Measurements on unstrained KTaO3 (Pm-3m) find a band gap of 3.42 eV. Calculations on KTaO3 (Pm-3m) (-3.6% biaxial strain in the (001) plane) with GW (G0W0 from LDA) yield a calculated energy band gap of 3.73 eV.
With DFT-PBEsol, we obtain for Mg10PbZn (P-62m) (+0.75% biaxial strain in the (0001) plane) a calculated energy band gap of 0.00 eV.
Calculations on NbSe2Te2Y (P-6m2) (at 2 GPa) with optB88-vdW yield a calculated energy band gap of 0.00 eV.
With DFT-r2SCAN, we obtain for marcasite FeS2 (Pnnm) (+2% biaxial strain in the (001) plane) a calculated energy band gap of 1.04 eV.
Calculations on a freestanding sheet of BiSbSeTe2 with DFT-HSE06 yield a calculated energy band gap of 1.10 eV.
Calculations on Ge3O8Si (Immm) with DFT-PBEsol yield a calculated energy band gap of 2.40 eV.
In the lab, unstrained B2Ru (orthorhombic layered, puckered boron honeycomb, Pmmn) shows a band gap of 0 eV (metallic, no gap). With DFT-PBEsol, we obtain for orthorhombic B2Ru (+2.4% biaxial strain in the (001) plane) a calculated energy band gap of 0.00 eV.
Calculations on NbO5Ta (P2/m) (+1.5% biaxial strain in the (001) plane) with HSE06@PBE yield a calculated energy band gap of 4.35 eV.
With HSE06@PBE, we obtain for GeSe2Sn (P2_1/m) (Pm order with 0% unlike pairs) a calculated energy band gap of 0.84 eV.
Calculations on PbSb4Te7 (P-3m1) with DFT (LDA) (remark: doubtful: the gap is so narrow that the bands may be crossed or inverted) yield a calculated energy band gap of 0.03 eV.
With DFT-PBEsol, we obtain for C3Ge2Pb4Sn (P3m1) a calculated energy band gap of 0.00 eV.
In the lab, unstrained NiP2 (monoclinic, C2/c) shows a band gap of 0.5 eV (polycrystal, thermal gap extrapolated to 0 K, resistivity vs temperature). With GW (G0W0 from PBE), we obtain for monoclinic NiP2 (C2/c) (+0.8% biaxial strain in the (100) plane) (remark: doubtful: the k-points may have missed a band edge, or a crossing of bands) a calculated energy band gap of 0.58 eV.
With DFT (LDA), we obtain for Pb3S5SeSn3 (Cm) (-3% biaxial strain in the (001) plane) a calculated energy band gap of 0.00 eV.
Calculations on Ga6S5Se (Cm) with PBE+D3(BJ) yield a calculated energy band gap of 1.30 eV.
Experimentally, unstrained Ag2S (α, monoclinic) has a band gap of 1.0 eV (298 K, approximate value). With GLLB-SC, we obtain for Ag2S (Cmcm) (+2.4% biaxial strain in the (100) plane) a calculated energy band gap of 2.08 eV.
With DFT-HSE06, we obtain for CdHgSeTe (P3m1) a calculated energy band gap of 0.00 eV.